Computed values

DFT (PBEsol) run on SrCaSn₂O₆ (P4/mmm) finished: volume = 13.2 Å³/atom
DFT-LDA run on Zn₄GeSi₃N₈ (P4̄), +1.6% biaxial strain in the (110) plane finished: volume = 10.5 Å³/atom
PET-OMat-S (machine-learned potential) run on TaW₃CN₃ (P3m1) finished: volume = 10.6 Å³/atom
DFT (PBEsol) run on ScAlGaN3 (P3m1) finished: volume = 9.7 Å³/atom
PET-OMat-S (machine-learned potential) run on Hf₂Ag (Cmcm) finished: volume = 20.4 Å³/atom
DFT (PBE) run on InGa₂PAs₂ (P3m1) finished: volume = 24.7 Å³/atom
DFT (PBEsol) run on CoPt2Ni (Pmmm), -4.5% biaxial strain in the (001) plane finished: volume = 12.3 Å³/atom
DFT (PBEsol) run on MgPdO₂ (R3̄m) finished: volume = 10.3 Å³/atom
DFT (PBE) run on Hg₂AsI (R3m), -0.8% biaxial strain in the (0001) plane finished: volume = 36.5 Å³/atom
DFT (PBEsol) run on La2MoN2O2 (P-6m2) finished: volume = 14.8 Å³/atom
MACE-MPA-0 (machine-learned potential) run on PtNi₅Ge₂Si₄ (Pm) finished: volume = 12.6 Å³/atom
PET-OMAD-S (machine-learned potential) run on Cd2SSe (C2) finished: volume = 26.4 Å³/atom
PET-OMAD-S (machine-learned potential) run on HgZnGaAs₂ (P2/m) finished: volume = 20.7 Å³/atom
rigid-ion Morse (force field) run on TiSi₃O₈ (P3̄m1), P3m1 order with 20% unlike pairs finished: volume = 18.4 Å³/atom
SevenNet-l3i5 (machine-learned potential) run on lanthanum ferrite (LaFeO₃) (R3̄c) finished: volume = 12.5 Å³/atom; vs measured: LaFeO3 (Pnma): volume = 12.10 Å³/atom (50 K, diffraction)
DFT (PBEsol) run on BaSrNbZrO6 (Pmmm) finished: volume = 13.8 Å³/atom
DFT (PBE) run on YSc₂N₃ (P3̄m1) finished: volume = 12.6 Å³/atom
rigid-ion Morse (force field) run on magnesium oxide (MgO), +2.4% biaxial strain in the (111) plane finished: volume = 9.8 Å³/atom; vs measured: unstrained MgO (Fm-3m): volume = 9.28 Å³/atom (77 K, diffraction)
DFT (PBE) run on LaScAl2O6 (Imm2) finished: volume = 10.5 Å³/atom
DFT (PBEsol) run on L10 PtZn finished: volume = 14.0 Å³/atom; vs measured: volume = 14.40 Å³/atom (diffraction)
DFT (PBEsol) run on HfSnO₄ (P2₁2₁2) finished: volume = 12.0 Å³/atom
PET-OMat-S (machine-learned potential) run on W2CoNi (P4/mmm) (remark: not the ground state) finished: volume = 13.5 Å³/atom
DFT (PBEsol) run on NiAg₃In₈ (C2), +0.5% uniaxial strain along [001] finished: volume = 20.8 Å³/atom
DFT (PBEsol) run on LaLuAl₂O₆ (R32) finished: volume = 10.3 Å³/atom
PET-OMat-S (machine-learned potential) run on SnWO₅ (Pmn2₁), -3% uniaxial strain along [100] finished: volume = 14.4 Å³/atom
PBE+D3(BJ) run on cadmium metastannate (CdSnO₃) (R32), +1.5% biaxial strain in the (0001) plane finished: volume = 13.6 Å³/atom
PET-OMAD-S (machine-learned potential) run on Cd₃SSeTe (P3m1), -2% biaxial strain in the (11-20) plane finished: volume = 28.3 Å³/atom
PET-OMat-S (machine-learned potential) run on FeCoPdNi (Pmmm) finished: volume = 12.3 Å³/atom
PBE+U run on Ba₃V₂MoO₉ (P1) finished: volume = 13.8 Å³/atom
MACE-MPA-0 (machine-learned potential) run on Hf₂ZrSiS₈ (Cm) finished: volume = 23.7 Å³/atom
PET-OMat-S (machine-learned potential) run on Ti₈Ge₇C (F4̄3m) finished: volume = 22.3 Å³/atom
PET-OMat-S (machine-learned potential) run on Co₃Ni₅B₄ (Amm2) finished: volume = 8.7 Å³/atom